* Bi2Te3 (bismuth(III) telluride) (space group #166), 2D slab, 1 layer: PBE+D3(BJ) cleavage energy 0.4 J/m2
* (010)-oriented FeB-type NiY surface, 8.1 Å film: DFT (PBE) electronic density of states near the Fermi level (within about 0.2 eV) 0.751 states/eV per atom
* rock-salt BaTe (space group Fm-3m), neutral Ba vacancy, 32-atom cell: DFT-LDA average outward breathing displacement of the defect's nearest neighbours 0.080 Å, maximum host-atom displacement 0.080 Å
* MoTaS3Se (space group #156), P_{S} (site 3 of 3), 1 in 12: PBE+D3(BJ) a 3.263 Å, length of lattice vector c 12.09 Å, average distance from the dopant site to its 3 nearest neighbors 2.456 Å, ΔV_atom/V_atom -0.261 %
* SnSiO4 (space group Cmmm), neutral O vacancy (4-fold site), under +1.5% of biaxial strain in the (010) plane ({110} on the underlying tetragonal axes), 24-atom cell: DFT (PBEsol) average outward breathing displacement of the defect's nearest neighbours -0.212 Å, maximum host-atom displacement 0.775 Å
* Al2CaSi2 (space group #164), V_{Si}×, under +1% of biaxial strain in the (0001) plane, 30-atom cell: DFT (PBE) electronic density of states near the Fermi level (within about 0.4 eV) 0.218 states/eV per atom
* ScGaSb2 (space group R-3m), Zn substituting for Ga, 25% Zn: DFT (PBEsol) (remark: doubtful) length of lattice vector c 22.27 Å
* SnSe2 (tin(IV) selenide) (space group #227): DFT (PBEsol) V/N 26 Å³/atom [measured: SnSe2 (P-3m1): volume 25.73 Å³/atom (diffraction)]
* (11-20)-oriented BiCu surface (space group #194), 6.5 Å film: DFT (PBEsol) E_vac − E_F 4.4 eV
* WMoMgCdO8 (space group #3): DFT-LDA electron effective mass 1.97 m_e
* (100)-oriented monoclinic GaInO3 surface (space group #12), 19.4 Å film: HSE06@PBE (remark: doubtful: differences from other cells or methods may come from unequal k-meshes, smearings or other settings) theoretical E_g 3.1 eV [measured: bulk GaInO3 (β-Ga2O3 type, C2/m): band gap 3.3 eV (approximate)]
* BaCdPF (space group P4/nmm), (100) surface, 6.4 Å film: HSE06@PBE theoretical E_g 1.4 eV
* In2SeS, Sb_{Se} in a sheet, under -1.2% of biaxial strain in its plane, 25% Sb: r2SCAN+rVV10 (remark: doubtful) E_vac − E_F 5.9 eV
* (100)-oriented Hf3C2N surface (space group #12), 6.8 Å film: DFT (PBE) E_vac − E_F 2.8 eV
* (0001)-oriented ilmenite LN surface, 14.2 Å film: optB88-vdW ionization potential (IP) 7.0 eV
* Ge5Si2C (space group #156), V_{Si}× (next to 4 Ge), under -0.5% of biaxial strain in the (0001) plane (on the ordered crystal's own axes), 32-atom cell: DFT-LDA electronic density of states near the Fermi level (within about 0.4 eV) 0.210 states/eV per atom